{"compound": "monoclinic Al5 Ti1", "space_group": "C2/m, No. 12", "system": "lattice fixed to that of NiAl5", "method": "MS2", "average DOS within approximately ±0.2 eV of the Fermi level [states/eV per atom]": 0.636}
{"compound": "tetragonal Cu1 O2 P1", "space_group": "I-42d, No. 122", "method": "HISS", "remark": "doubtful: it relaxed to a cell whose proportions differ from the given one's by over 8%", "V/N [Å3/atom]": 12.0}
{"compound": "tetragonal Ca1 La1 Ru2 Sn2", "space_group": "P4mm, No. 99", "method": "r2SCAN-L", "V/N [Å3/atom]": 24.6}
{"compound": "tetragonal Co1 Ge2 Hf1", "space_group": "P4/nmm, No. 129", "system": "(110) plane strained biaxially by +1.5%", "method": "PET-OMat-S (machine-learned potential)", "remark": "without LO-TO splitting", "ω_max(Γ) [cm⁻¹]": 289}
{"compound": "Ti2S", "space_group": "P-3m1", "method": "LDA", "average DOS within approximately ±0.2 eV of the Fermi level [states/eV per atom]": 0.574, "mean magnitude of the group velocity on the Fermi surface [10⁵ m/s]": 2.291}
{"compound": "Ruddlesden-Popper Ba2ZrO4", "space_group": "I4/mmm, No. 139", "system": "uniaxial [100] strain of +2%", "method": "PET-MAD-S 1.6 (machine-learned potential)", "energy relative to the unstrained structure [meV atom⁻¹]": 3.828, "tension-positive uniaxial stress [GPa]": 3.570}
{"compound": "rhombohedral Cl6 Mn1 Pt1", "space_group": "R-3, No. 148", "method": "PBEsol", "formation energy [eV/atom]": -0.70}
{"compound": "triclinic F2 Ni1 O2", "space_group": "P-1, No. 2", "system": "lattice fixed to that of PdO2F2", "method": "HSE06", "calculated minimum vertical band gap [eV]": 2.319, "highest spin moment of any atom [Bohr magnetons]": 1.596}
{"compound": "orthorhombic Ge2 La2 Sc1 Zr1", "space_group": "Immm, No. 71", "system": "at 8 GPa", "method": "r2SCAN", "cell length a [Å]": 4.175, "lattice constant b [Å]": 4.203, "length of lattice vector c [Å]": 15.87, "crystallographic density D_x [g/cc]": 6.668, "average nearest-neighbour interatomic distance [Å]": 2.923, "shortest Ge–neighbor distance in the first coordination shell [Å]": 2.823}
{"compound": "half-Heusler ZrNiGe", "space_group": "F-43m, No. 216", "system": "(001) plane strained biaxially by -1.5%", "method": "r2SCAN", "crystallographic density D_x [g/cc]": 7.507, "average nearest-neighbour interatomic distance [Å]": 2.519, "shortest Ni–neighbor distance in the first coordination shell [Å]": 2.519, "maximum first-shell bond length around nickel [Å]": 2.519, "strain perpendicular to the (001) plane [%]": 1.067}
{"compound": "CuO", "space_group": "P3m1", "method": "PBEsol", "lowest optical-branch frequency at the BZ center (negative for an imaginary mode) [cm⁻¹]": 35.31}
{"compound": "MgRhZn", "space_group": "Imma", "method": "SCAN", "average DOS within approximately ±0.2 eV of the Fermi level [states/eV per atom]": 0.385}
{"compound": "CdGaSbSe", "space_group": "R3m", "system": "-2% biaxial strain in the (0001) plane", "method": "HSE06", "calculated minimum vertical band gap [eV]": 0.856, "energy relative to the unstrained structure [meV atom⁻¹]": 8.498, "mean in-plane stress σ_∥ (positive = tensile) [GPa]": -2.266}
{"compound": "rhombohedral Cd2 Mg2 Na1 P3", "space_group": "R-3m, No. 166", "method": "MACE-MPA-0 (machine-learned potential)", "lowest optical-branch frequency at the BZ center (negative for an imaginary mode) [cm⁻¹]": 48.19}
{"compound": "rhombohedral Cd4 S1 Se1 Te2", "space_group": "R3m, No. 160", "method": "Stillinger-Weber (force field)", "elastic tensor component C44 [GPa]": 23.65, "ν (Hill average)": 0.278, "polycrystalline longitudinal sound velocity [km/s]": 3.798, "v_t (polycrystal) [km/s]": 2.106, "elastic Debye temperature θ_D [K]": 224.9}
{"compound": "trigonal Pd9 Ta1 V2", "space_group": "P-3m1, No. 164", "method": "SevenNet-0 (machine-learned potential)", "V/N [Å3/atom]": 15.2}
{"compound": "CsKAgSb", "space_group": "Ama2", "method": "vdW-DF3-opt2", "formation energy [eV/atom]": -0.41}
{"compound": "tetragonal Ba1 Ga1 Zn1", "space_group": "P4/nmm, No. 129", "method": "r2SCAN", "lowest optical-branch frequency at the BZ center (negative for an imaginary mode) [cm⁻¹]": 55.37}
{"compound": "orthorhombic strontium peroxide", "space_group": "Immm, No. 71", "system": "uniaxial [100] strain of -1%", "measured": "unstrained SrO2 (I4/mmm): volume = 13.76 Å³/atom (diffraction)", "method": "PBEsol", "V/N [Å3/atom]": 15.0}
{"compound": "trigonal N5 Ta3 Ti1 V1", "space_group": "P3m1, No. 156", "method": "PBEsol", "formation energy [eV/atom]": -1.37}
{"compound": "tetragonal Cs4 F5 Tl1", "space_group": "I4, No. 79", "method": "r2SCAN", "remark": "doubtful: two programs disagree under PBEsol", "m_e* [m₀]": 1.60}
{"compound": "hexagonal Ni1 P1 Ta1", "space_group": "P-6m2, No. 187", "method": "r2SCAN", "remark": "doubtful", "phonon-induced electrical resistivity parallel to the basal plane at 300 K [micro-ohm cm]": 53.70, "c-axis resistivity due to electron-phonon scattering at 300 K [micro-ohm cm]": 52.27, "electron-phonon mass enhancement parameter λ": 0.200, "300 K electron mean free path [nm]": 13.68}
{"compound": "orthorhombic ordered Hf0.5Ti0.5C", "space_group": "Pmmn, No. 59", "method": "PET-OMAD-S (machine-learned potential)", "remark": "without LO-TO splitting", "ω_max(Γ) [cm⁻¹]": 684}
{"compound": "tetragonal Al3 Ir1 Ni1 Ru1", "space_group": "P4mm, No. 99", "method": "r2SCAN", "ρ × λ parallel to the c axis [10⁻¹⁶ Ω m²]": 27.03}
{"compound": "cubic Ge1 Ni1 Pd1 Zr1", "space_group": "F-43m, No. 216", "method": "PBEsol", "remark": "without LO-TO splitting", "ω_max(Γ) [cm⁻¹]": 187}
{"compound": "hexagonal Al1 Cu2 Ga1 Zr2", "space_group": "P-6m2, No. 187", "method": "MACE-MPA-0 (machine-learned potential)", "lowest optical-branch frequency at the BZ center (negative for an imaginary mode) [cm⁻¹]": -52.46}
{"compound": "tetragonal Mn4 Pd3 Pt1", "space_group": "I4/mmm, No. 139", "method": "HSE06", "average DOS within approximately ±0.4 eV of the Fermi level [states/eV per atom]": 0.255, "highest spin moment of any atom [Bohr magnetons]": 4.487}
{"compound": "monoclinic dinickel boride", "space_group": "C2/m, No. 12", "measured": "Ni2B (I4/mcm): volume = 8.82 Å³/atom (diffraction)", "method": "PET-OMat-S (machine-learned potential)", "V/N [Å3/atom]": 8.9}
{"compound": "tetragonal Co3 Fe2 Mn1", "space_group": "P4/mmm, No. 123", "system": "+2.4% biaxial (110) strain at constant perpendicular cell length", "method": "MACE-MPA-0 (machine-learned potential)", "energy relative to the unstrained structure [meV atom⁻¹]": 19.45, "mean in-plane stress σ_∥ (positive = tensile) [GPa]": 10.41}
{"compound": "monoclinic Al1 Be1 In1 Se2 Te2", "space_group": "C2, No. 5", "method": "PBEsol", "formation energy [eV/atom]": -0.51}
{"compound": "hexagonal Ac1 Rb1 S2", "space_group": "P63/mmc, No. 194", "method": "DD-r2SCANH", "calculated minimum vertical band gap [eV]": 4.859}
{"compound": "rhombohedral ordered PbSe0.8Te0.2", "space_group": "R-3m, No. 166", "system": "(0001) plane strained biaxially by +1%", "method": "PBEsol", "calculated minimum vertical band gap [eV]": 0.293}